{"compound": "MoSi2-type Hf2Cu", "space_group": "I4/mmm", "system": "Zr substituting for Hf, 1 in 18", "method": "PET-OMat-S (machine-learned potential)", "ΔE_sub [eV]": 0.04}
{"compound": "ordered Mg0.5Zn0.5Se", "space_group": "P3m1", "method": "HSE06@PBE", "calculated direct gap Eg,dir [eV]": 2.643}
{"compound": "ordered W0.5Mo0.5SSe", "space_group": "P3m1", "method": "PBE+D3(BJ)", "a [Å]": 3.213, "lattice parameter c [Å]": 24.88}
{"compound": "ordered Rb0.5Na0.5F", "space_group": "P4/mmm", "method": "AM05", "highest Γ-point phonon frequency of the simulation cell [cm^-1]": 258.3}
{"compound": "N3 Nb1 Ti2", "space_group": "I4/mmm", "system": "Sn-on-Nb substitution (Sn_Nb), 1 out of 5", "method": "DFT-PBEsol", "ΔE_sub [eV]": 5.19}
{"compound": "GeSi5", "space_group": "Cmc21", "system": "neutral Si-on-Ge antisite, 36-atom cell", "method": "PBE0@PBE", "calculated largest energy gap near the Fermi level [eV]": 1.560, "calculated HOMO-LUMO gap [eV]": 1.560}
{"compound": "N1 Ti1 Zr1", "space_group": "Cmmm", "system": "Se-on-N substitution (Se_N) (next to 4 Ti and 2 Zr), 1 out of 8", "method": "DFT-PBE", "a [Å]": 7.124, "length of lattice vector b [Å]": 7.838, "lattice parameter c [Å]": 3.247, "average distance from the impurity site to the 6 nearest atoms [Å]": 2.443, "relative change in volume per atom [%]": 5.726}
{"compound": "Ca2GeO4", "space_group": "P21/c", "system": "neutral O vacancy (site 4 of 4), 28-atom cell, from the pure elements", "method": "MACE-MPA-0 (machine-learned potential)", "defect formation energy [eV]": 3.81}
{"compound": "C1 N3 Zr4", "space_group": "R-3m", "system": "Nb-on-Zr substitution (Nb_Zr) (next to 3 C and 3 N), 1 out of 16", "method": "DFT-PBE", "electronic DOS in a window of about ±0.4 eV centered on the Fermi energy [states/eV per atom]": 0.292}
{"compound": "C", "space_group": "R-3m", "system": "two-dimensional structure, 3-layer stack", "experiment": "C (graphene, P63/mmc): work function = 4.6 eV (monolayer)", "method": "DFT-HSE06", "remark": "doubtful", "electron work function [eV]": 4.34}
{"compound": "LuGa3", "system": "(111) film, about 10 Å thick, with In for the outermost Ga", "method": "DFT-PBE", "mean distance to the closest neighbouring atom [Å]": 2.938, "height difference Δz between the highest and lowest atoms [Å]": 8.406, "first-neighbor distance from a substitutional site to the film's host atoms [Å]": 3.060}
{"compound": "Co2 Ir1 Ni4 Pt1 Si8", "space_group": "Pm", "method": "PET-OMat-S (machine-learned potential)", "compression modulus [GPa]": 176}
{"compound": "orthorhombic PtSi", "space_group": "Pnma", "system": "(010) surface, 5.4 Å film", "method": "RPBE", "remark": "doubtful", "electronic DOS in a window of about ±0.2 eV centered on the Fermi energy [states/eV per atom]": 0.405}
{"compound": "rock-salt CsCl", "space_group": "Fm-3m", "system": "(001) surface, 10.4 Å film", "experiment": "CsCl (Pm-3m): ionisation energy = 7.71 eV (photoelectric threshold)", "method": "DFT-PBE", "ionization potential (IP) [eV]": 5.81}
{"compound": "ordered In0.5Ga0.5S0.25Se0.75", "space_group": "P3m1", "system": "Cd-on-Ga substitution (Cd_Ga) (next to 1 Ga and 3 Se), x_Cd = 12.5%", "method": "DFT-HSE06", "remark": "doubtful: the moment doesn't fit the electron count, so bands are partly filled on this k-mesh", "calculated largest energy gap near the Fermi level [eV]": 0.952, "calculated HOMO-LUMO gap [eV]": 0.000, "total magnetic moment per cell [μ_B]": 0.500, "maximum site-projected spin moment [μ_B]": 0.081}
{"compound": "ordered Cd0.5Hg0.5Te", "space_group": "P3m1", "method": "PET-MAD-S 1.6 (machine-learned potential)", "formation energy per atom [eV atom⁻¹]": -0.39}